Calculated properties

* Ag2Au2SnPbO4 (C2): r2SCAN (remark: without LO-TO splitting) maximum zone-center phonon frequency (no LO-TO splitting) 553 cm⁻¹
* Co3Si (Pm-3m): r2SCAN (remark: without LO-TO splitting) maximum zone-center phonon frequency (no LO-TO splitting) 320 cm⁻¹
* wurtz-stannite AgCd2GaSe4 (Pmn2_1): PBEsol (remark: without LO-TO splitting) maximum zone-center phonon frequency (no LO-TO splitting) 241 cm⁻¹
* CsIrS2 (R3m): PBEsol (remark: without LO-TO splitting) maximum zone-center phonon frequency (no LO-TO splitting) 340 cm⁻¹
* AgAlSe2 (P3m1), uniaxially strained by +0.75% along [1-100]: PBE0 (remark: without LO-TO splitting) maximum zone-center phonon frequency (no LO-TO splitting) 367 cm⁻¹
* Lu2InSe (R-3m): PET-MAD-S 1.6 (machine-learned potential) (remark: without LO-TO splitting) maximum zone-center phonon frequency (no LO-TO splitting) 187 cm⁻¹
* InGa2BSb3P (Cm), +2% biaxial strain in the (010) plane, other dimensions held: PET-OMat-S (machine-learned potential) (remark: without LO-TO splitting) maximum zone-center phonon frequency (no LO-TO splitting) 548 cm⁻¹
* InLaYAl (F-43m): PET-MAD-S 1.6 (machine-learned potential) (remark: without LO-TO splitting) maximum zone-center phonon frequency (no LO-TO splitting) 183 cm⁻¹
* Mg2ZnCdPt2O8 (Imm2), uniaxially strained by -1% along [010]: r2SCAN (remark: without LO-TO splitting) maximum zone-center phonon frequency (no LO-TO splitting) 690 cm⁻¹
* BiSeI (P63mc): vdW-DF-cx (remark: without LO-TO splitting) maximum zone-center phonon frequency (no LO-TO splitting) 180 cm⁻¹ [expt.: BiSeI (Pnma): highest zone-centre phonon 181 cm⁻¹ (film, Raman)]
* HfSiO4 (P4/nbm): PBEsol (remark: without LO-TO splitting) maximum zone-center phonon frequency (no LO-TO splitting) 896 cm⁻¹ [expt.: HfSiO4 (I41/amd): highest zone-centre phonon 1022 cm⁻¹ (powder, Raman spectroscopy)]
* CdSn3S4 (P4/mmm): HSE06 (remark: without LO-TO splitting) maximum zone-center phonon frequency (no LO-TO splitting) 245 cm⁻¹